Calculated properties

HNaTe (P2<sub>1</sub>/m, monoclinic) by r2SCAN => energy of formation -0.5 eV/atom
Ba<sub>2</sub>IrN<sub>2</sub>Rh (P4<sub>2</sub>/mnm, tetragonal) by r²SCAN+rVV10 => shear modulus 44 GPa, Young's modulus 117 GPa
BiPt<sub>2</sub>Sb (P-6m2, hexagonal) by r2SCAN => shear modulus 30 GPa, Young's modulus 83 GPa
CrF<sub>6</sub>Fe (R-3, rhombohedral) by r²SCAN+U fit to orders, Monte Carlo => Curie temperature by the fit to orders 96 K
Cl<sub>3</sub>NiTl (P6<sub>3</sub>/mmc, hexagonal) by r²SCAN+U => largest atomic moment 1.66 μB, magnetisation 0.00 T, lead of parallel spins over the best other order -6.8 meV per magnetic atom
Cu2PdO3 (Ama2) by r2SCAN => energy of formation -0.7 eV/atom
AlGd<sub>2</sub>Ni<sub>2</sub> (Immm, orthorhombic) by r2SCAN => energy of formation -0.5 eV/atom
K<sub>3</sub>O<sub>8</sub>V (I-42m, tetragonal), treated as non-magnetic by r2SCAN => volume 14 Å³/atom
ordered Mg<sub>0.25</sub>Zn<sub>0.75</sub>Te (I-42m, tetragonal) by evGW0 from PBE => least direct gap by evGW0 2.72 eV; vs experiment: Mg0.25Zn0.75Te (alloy, F-43m): band gap 2.4 eV (UV-vis-NIR transmittance)
CoFe<sub>3</sub>Pt<sub>2</sub> (P-3m1, trigonal) by PBE => density 12.67 g/cm³, energy above competing phases 148 meV/atom, cohesive energy 5.17 eV/atom, states at Fermi level 1.49 per eV per atom
anhydrite (CaSO4) (Cmcm) by HSE06 => net moment 0.0 μB/atom
CrSi2P2Br2 (Cm) by r2SCAN => net moment 0.0 μB/atom